DFT results

Crystal & Symmetry & Case & Method & Remark & Result & measured \\
\hline
fcc platinum & - & - & DFT (LDA) & - & average volume per atom 14.7 Å3/atom & volume = 15.08 Å³/atom (diffraction) \\
Cu2Al2S3O & #6 & - & DFT (r2SCAN) & doubtful & directionally averaged hole effective mass (harmonic mean) 1.170 m0 & - \\
SbTe5 & P2/m & - & r²SCAN-L & - & density of states N(E) averaged over approximately EF ± 0.4 eV 0.450 states/eV per atom & - \\
Ti2ZnN MAX phase & - & +1% isotropic strain within the (0001) plane & hybrid DFT (HSE06) & - & density of states N(E) averaged over approximately EF ± 0.2 eV 0.325 states/eV per atom; total energy per atom referenced to zero strain 3.236 meV per atom; average in-plane stress (tensile positive) 3.919 GPa & - \\
La3Bi6SbAs2 & #12 & -1% isotropic strain within the (010) plane & DFT (LDA) & - & density of states N(E) averaged over approximately EF ± 0.4 eV 0.544 states/eV per atom & - \\
Ca2RhN2 & #139 & - & r²SCAN-L & - & heat of formation -0.73 eV per atom & - \\
Ag2ZnSnS4 & I-42m & +1% biaxial strain in the (001) plane & PET-OMAD-S (machine-learned potential) & - & lowest q = 0 optical phonon frequency ν_opt (minus sign if imaginary) 51.44 cm-1 & - \\
Zr4PdZn & #65 & - & hybrid DFT (HSE06) & - & average volume per atom 20.3 Å3/atom & - \\
InAlSb2 & P3m1 & - & PET-MAD-S 1.6 (machine-learned potential) & - & maximum zone-centre vibrational frequency of the computational cell 308.4 cm-1 & - \\
TaMo2 & #63 & - & PET-OMAD-S (machine-learned potential) & - & heat of formation -0.15 eV per atom & - \\
NbCoSi & #216 & - & PBEsol+DMFT & - & max. long-lived d moment (PM state) 0.067 Bohr magnetons; max. d-shell μ_inst 1.715 Bohr magnetons & - \\
Ga3AlPAs3 & #25 & +1.5% isotropic strain within the (001) plane & PET-OMAD-S (machine-learned potential) & - & average volume per atom 22.4 Å3/atom & - \\
KCaBiI6 & P312 & +0.8% biaxial strain in the (0001) plane & DFT-PBEsol & without LO-TO splitting & ω_max(Γ) 179 cm-1 & - \\
BaAg2Ga3 & #191 & - & optB88-vdW & - & heat of formation -0.29 eV per atom & - \\
YScN2 & #59 & +0.75% isotropic strain within the (001) plane & r²SCANh & - & computed electronic band gap 1.01 eV & - \\
SrAgZn2Si2 & #164 & - & hybrid DFT (HSE06) & doubtful: the cell is unstable against strain in DFT & elastic constant C11 131.5 GPa; elastic constant C12 56.29 GPa; elastic constant C13 38.01 GPa; elastic constant C33 68.84 GPa; elastic constant C44 -13.73 GPa & - \\
TaCuAl & Imma & - & DFT-PBEsol & without LO-TO splitting & ω_max(Γ) 515 cm-1 & - \\
CuAuIn2S4 & #82 & - & PET-MAD-S 1.6 (machine-learned potential) & - & heat of formation -0.53 eV per atom & - \\
Ga3Al4Sb7 & #160 & - & DFT (r2SCAN) & without LO-TO splitting & ω_max(Γ) 330 cm-1 & - \\
SnTiS2Se2 & #5 & - & DFT-PBEsol & - & theoretical density 3.673 g/cm^3; mean nearest-neighbor separation 2.345 Å; lattice parameter a 8.097 Å; b-axis length 10.33 Å; lattice parameter c 5.645 Å; conventional unit-cell parameter β 131.9 ° & - \\
PbZnBr2I2 & #12 & - & rVV10 & - & heat of formation -0.98 eV per atom & - \\
Ti2TaBi & #123 & - & PBEsol+DMFT & - & computed electronic band gap 0.00 eV & - \\
BaSrScNbO6 & #8 & - & HLE16 & doubtful & directionally averaged hole effective mass (harmonic mean) 2.328 m0 & - \\
Be2Zn3CdTe6 & P1 & - & DFT-PBEsol & - & average distance from Zn to its 4 nearest neighbors 2.631 Å & - \\
CaAu2 & #74 & at the lattice parameters of CaZn2 & DFT-PBEsol & - & density of states N(E) averaged over approximately EF ± 0.2 eV 0.349 states/eV per atom; ħω_p (directional average) 5.334 eV; product of resistivity and electron mean free path, averaged over directions 14.36 10⁻¹⁶ Ω m² & - \\
wurtzite-kesterite CZSiS & - & - & HSE12s & - & computed direct band gap 3.364 eV & Cu2ZnSiS4 (wurtz-stannite, Pmn21): smallest direct gap = 3.39 eV (single crystal, E perpendicular to c, extrapolated to 0 K, piezoreflectance) \\
Ti2Cr & #63 & -1% isotropic strain within the (001) plane & DFT (r2SCAN) & without LO-TO splitting & ω_max(Γ) 287 cm-1 & - \\
Na4Ag2PSb & #38 & - & DFT (r2SCAN) & doubtful & average electron effective mass 0.31 m0 & - \\
YTi2Mn3 & #123 & at the lattice parameters of YTi2Ru3 & DFT-PBEsol & doubtful & density of states N(E) averaged over approximately EF ± 0.2 eV 1.049 states/eV per atom; spin polarization near EF -45.93 %; highest spin magnetic moment among all atomic sites 1.956 Bohr magnetons & - \\
CaCoCu2O4 & #123 & - & DFT (r2SCAN) & doubtful; without LO-TO splitting & ω_max(Γ) 599 cm-1 & - \\
NaGaIn2F6 & #166 & - & DFT-PBEsol & - & average volume per atom 14.8 Å3/atom & - \\
Ta3P5 & Cmcm & - & HSE03+SOC & - & computed electronic band gap 0.00 eV & - \\